Simulation summary

Within DFT (LDA), orthorhombic germanium selenide is found to have a volume of 21.6 A^3/atom. As measured, it has a volume of 22.91 Å³/atom (diffraction).
Ni2In3 in P-3m1 was studied in DFT-PBE, where its volume equals 18.3 A^3/atom. As measured, it has a volume of 17.65 Å³/atom (diffraction).
Within PET-OMat-S (machine-learned potential), C40 niobium disilicide in #181 is found to have a volume of 14.8 A^3/atom. Measurements on it find a volume of 14.60 Å³/atom (diffraction).
Within PET-MAD-S 1.6 (machine-learned potential), ordered Ta0.5Nb0.5N in #187 is found to have a volume of 10.6 A^3/atom.